| compound | space group | method | remark | theoretical band gap [eV] | measured |
|---|---|---|---|---|---|
| PbW₂O₇ | #36 | HSE06+D3 | - | 1.24 | - |
| Tl(BF₄)F₂ | #4 | hybrid DFT (HSE06) | - | 3.83 | - |
| ZrTiGeSi3 | Pmma | DFT (LDA) | - | 0.00 | - |
| RbBi2Br7 | P-1 | hybrid DFT (HSE06) | - | 3.70 | - |
| Na₃LiSi₂O₆ | #4 | r2SCAN+rVV10 | - | 4.85 | - |
| KMg₂InCl₆ | #123 | evGW0 | - | 6.87 | - |
| CsBaSb | Pnma | hybrid DFT (HSE06) | - | 1.89 | - |
| NbOCl₂F | #113 | hybrid DFT (HSE06) | - | 4.15 | - |
| Nb3ICl6 | I4/mmm | hybrid DFT (HSE06) | - | 1.04 | - |
| ThFeC₂ | #38 | DFT (r2SCAN) | - | 0.00 | - |
| Lu₂PoO₂ | #139 | hybrid DFT (HSE06) | - | 0.81 | - |
| Dy₆Ni₁₆Si₇ | #160 | DFT (r2SCAN) | 4f levels left out | 0.00 | - |
| barytocalcite barium calcium carbonate | - | DD-r2SCANH with spin-orbit coupling | - | 9.04 | - |
| CeSbH | #194 | hybrid DFT (HSE06) | - | 0.69 | - |
| Sr3Sc2Ge3O12 | Ia-3d | DFT (r2SCAN) | - | 4.04 | - |
| CaSiF₆ (calcium hexafluorosilicate) | #148 | HSE06+D3 | - | 10.23 | - |
| Be2TeSe | P-4m2 | HSE06+D3 | - | 2.50 | - |
| Ga₂Ti₂V₂N₃ | #164 | DFT (r2SCAN) | - | 0.00 | - |
| ScHf₁₀N₁₂ | #160 | DFT (r2SCAN) | - | 0.00 | - |
| Yb₄Sb₂O | #139 | r2SCAN+rVV10 | - | 0.00 | - |
| NaSmTe2 | R-3m | hybrid DFT (HSE06) | 4f levels left out | 1.73 | - |
| phenacite (beryllium silicate) | - | DD-r2SCANH | - | 10.12 | band gap 8.5 eV (single crystal, 300 K, estimate from VUV reflection and luminescence excitation spectra) |
| Mg₂PtSi | #194 | DFT (r2SCAN) | - | 0.00 | - |
| quartz-type boron arsenate | - | DFT (r2SCAN) | - | 5.19 | - |
| Sc₂HfO₄I₂ | #164 | DD-r2SCANH with spin-orbit coupling | - | 2.78 | - |
| NbSn₃ | #64 | r2SCAN+rVV10 | - | 0.00 | - |
| Cs₂Ba₂Te₃ | #199 | DFT (r2SCAN) | - | 2.37 | - |
| NaSbAsF7 | P1 | DD-RSH-CAM with spin-orbit coupling | - | 8.44 | - |
| KVO₂(TeO₃) | #33 | DD-r2SCANH with spin-orbit coupling | - | 4.52 | - |
| YTaON₂ | #9 | TASK | - | 3.02 | YTaON2 (alloy, Pnma): band gap 2.1 eV (diffuse reflectance) |
| Ag₃NbS₄ | #215 | hybrid DFT (HSE06) | - | 2.56 | - |
| Na₂MgBeH₆ | #225 | hybrid DFT (HSE06) | - | 2.79 | - |